Computed values

According to r²SCAN+rVV10, RbErSnTe3 (No. 11) (remark: 4f levels left out) has a computed minimum direct energy gap of 1.15 eV, a computed energy gap including spin-orbit interaction of 1.01 eV and a computed direct gap Eg,dir with spin-orbit coupling included of 1.02 eV.
At the HSE level, K2NaVOF5 (No. 107) shows a computed minimum direct energy gap of 4.18 eV.
At the HSE level, Cs2B12Br12 (R-3) shows a computed minimum direct energy gap of 3.89 eV and a computed energy gap including spin-orbit interaction of 3.86 eV.
At the HSE level, AuNpO2(TeO3)2 (No. 12) shows a computed minimum direct energy gap of 1.55 eV, a computed energy gap including spin-orbit interaction of 1.08 eV and a computed direct gap Eg,dir with spin-orbit coupling included of 1.08 eV.
At the HSE level, La2CuSbS6 (No. 14) shows a computed minimum direct energy gap of 0.73 eV, a computed energy gap including spin-orbit interaction of 0.36 eV and a computed direct gap Eg,dir with spin-orbit coupling included of 0.73 eV.
According to HSE, YBiTe3 (No. 160) has a computed minimum direct energy gap of 1.41 eV, a computed energy gap including spin-orbit interaction of 0.13 eV and a computed direct gap Eg,dir with spin-orbit coupling included of 0.13 eV.
At the HSE level, Na6CuF8 (I4/mmm) shows a computed minimum direct energy gap of 4.54 eV.
At the HSE level, C8H18Si2 (No. 14) shows a computed minimum direct energy gap of 6.28 eV and a computed energy gap including spin-orbit interaction of 6.28 eV.
At the HSE level, Sr2P2Se6 (No. 14) shows a computed minimum direct energy gap of 3.18 eV and a computed energy gap including spin-orbit interaction of 3.16 eV.
At the HSE level, Cs2(AsF6)Cl (No. 166) shows a computed minimum direct energy gap of 5.08 eV and a computed energy gap including spin-orbit interaction of 4.96 eV.
According to HSE, EuNb2O6 (No. 62) has a computed minimum direct energy gap of 0.47 eV.
According to HSE, SnGeO3 (No. 14) has a computed minimum direct energy gap of 2.97 eV, a computed energy gap including spin-orbit interaction of 2.85 eV and a computed direct gap Eg,dir with spin-orbit coupling included of 2.96 eV.
According to HSE, KTi2Cl7 (No. 11) has a computed minimum direct energy gap of 2.75 eV.
According to HSE, Mn2ZrS4 (No. 91) has a computed minimum direct energy gap of 1.48 eV.
At the r²SCAN level, Ba3CaPb2O6 (No. 164) shows a computed minimum direct energy gap of 2.98 eV and a computed energy gap including spin-orbit interaction of 2.70 eV.
At the r²SCAN+rVV10 level, Cs2KHgBr5 (No. 36) shows a computed minimum direct energy gap of 2.04 eV and a computed energy gap including spin-orbit interaction of 1.96 eV.
At the r²SCAN+U level, Mn2SnF8 (No. 12) shows a computed minimum direct energy gap of 2.91 eV and a computed energy gap including spin-orbit interaction of 2.90 eV.
At the HSE level, silver hexafluoroarsenate (No. 225) shows a computed minimum direct energy gap of 4.07 eV and a computed energy gap including spin-orbit interaction of 3.98 eV.
According to r²SCAN+rVV10, K5SiP3 (No. 62) has a computed minimum direct energy gap of 1.09 eV.
At the HSE level, Np(PO4)Cl (C2/m) shows a computed minimum direct energy gap of 3.43 eV.
At the HSE level, Rb2Cd2Po2S (C2/m) shows a computed minimum direct energy gap of 1.68 eV, a computed energy gap including spin-orbit interaction of 1.06 eV and a computed direct gap Eg,dir with spin-orbit coupling included of 1.06 eV.
According to HSE, C8H8Cl2N4Zn (No. 68) has a computed minimum direct energy gap of 3.60 eV and a computed energy gap including spin-orbit interaction of 3.60 eV.
At the r²SCAN level, Cs2Pu3O8(TeO3)2 (No. 2) shows a computed minimum direct energy gap of 1.11 eV and a computed energy gap including spin-orbit interaction of 0.99 eV.
At the HSE level, Ba2ZnGe2OS6 (P-421m) shows a computed minimum direct energy gap of 3.36 eV and a computed energy gap including spin-orbit interaction of 3.33 eV.
At the HSE level, NiTiSnS3 (No. 11) shows a computed minimum direct energy gap of 0.58 eV, a computed energy gap including spin-orbit interaction of 0.55 eV and a computed direct gap Eg,dir with spin-orbit coupling included of 0.58 eV.
According to GW (G₀W₀@HSE06), β-HgS (F-43m) has a computed minimum direct energy gap of 0.48 eV, a quasi-particle pole strength at the valence band top of 0.71 and a Z factor at the conduction band edge of 0.75. Measurements on HgS (F-43m) find an optical gap of 0.54 eV (film, absorption edge from transmission and reflection).
At the HSE level, Ba3B10O17Br2 (No. 15) shows a computed minimum direct energy gap of 5.85 eV and a computed energy gap including spin-orbit interaction of 5.80 eV.
According to HSE, LaAcBiN (No. 129) has a computed minimum direct energy gap of 0.22 eV and a computed energy gap including spin-orbit interaction of 0.00 eV.
At the HSE level, CsLiMgS2 (No. 12) shows a computed minimum direct energy gap of 4.30 eV and a computed energy gap including spin-orbit interaction of 4.29 eV.
According to r²SCAN, Na2CePmS4 (No. 10) (remark: 4f levels left out) has a computed minimum direct energy gap of 0.70 eV.
According to HSE, Rb2SnSbH (P21/m) has a computed minimum direct energy gap of 0.93 eV, a computed energy gap including spin-orbit interaction of 0.89 eV and a computed direct gap Eg,dir with spin-orbit coupling included of 0.89 eV.
At the HSE level, Tl3CaCu2F9 (No. 164) shows a computed minimum direct energy gap of 3.44 eV.